| Compound | Space group | System | measured | Method | Remark | net magnetization [Bohr magnetons per atom] |
|---|---|---|---|---|---|---|
| Fe6TlGe | P4/mmm | - | - | PBEsol | - | 1.69 |
| Ti3NbMoGe3 | P4mm | - | - | optB86b-vdW | - | 0.10 |
| AgMn2InTe4 | I-42m | - | - | LDA | - | 0.00 |
| TaVPt6 | Cmmm | +0.8% biaxial strain in the (001) plane | - | PBEsol+SOC | - | 0.09 |
| RuAlCl6 | R-3m | +2% uniaxial strain along [0001] | - | PBEsol+SOC | not the ground state | 0.00 |
| ZnMn4S2Te3 | R3m | on the lattice of ZnCd4S2Te3 | - | PBEsol | - | 1.98 |
| W2Co3Cu | R-3m | on the lattice of Nb2Co3Cu | - | AM05 | - | 0.27 |
| PtNi | R-3m | +0.5% biaxial strain in the (11-20) plane | unstrained Ni0.5Pt0.5 (alloy, Fm-3m): saturation moment per atom 0.22 μB (average moment per atom) | LDA | - | 0.46 |
| Mn2C | I4/mcm | - | - | r2SCAN | - | 1.68 |
| Ti3MnFe2 | P4/mmm | at 8 GPa | - | MGGAC | - | 0.08 |
| Co2AlSi | Fm-3m | - | - | vdW-DF2 | - | 0.29 |
| TiNbCoSi2 | I-4m2 | at 7.5 GPa | - | WC | - | 0.34 |
| Cu3Au-type MnNi3 | - | -2% uniaxial strain along [001] | unstrained MnNi3 (Cu3Au(L1_2) type, ordered, Pm-3m): saturation moment per atom 1.1 μB (extrapolated to 0 K, highest reported value) | r2SCAN+rVV10 | - | 1.38 |
| Li2RuBr6 | R-3 | - | - | optB88-vdW | - | 0.22 |
| YbCo2 | I41/amd | - | - | PBEsol+SOC | 4f moments left out | 0.80 |
| NbFeCoSi | F-43m | - | - | vdW-DF-cx | - | 0.49 |
| θ-manganese mononitride | I4/mmm | -1.5% uniaxial strain along [110] | - | AM05 | - | 0.00 |
| LuMn2Si2 | I4/mmm | - | - | PBEsol | - | 0.67 |
| WRuCoNi | Pmmm | - | - | PBEsol | - | 0.17 |
| CoCrF6 | R-3 | - | - | HSE06 | not the ground state | 0.87 |
| TaRhNiMn | I-4m2 | - | - | r2SCAN | not the ground state | 0.95 |
| Mn6Al2GaSi3 | Immm | - | - | r2SCAN | - | 1.20 |
| CoVO3 | Cmcm | - | - | HISS | - | 0.80 |
| Fe3PtCo2 | Cmmm | - | - | optB88-vdW | - | 1.86 |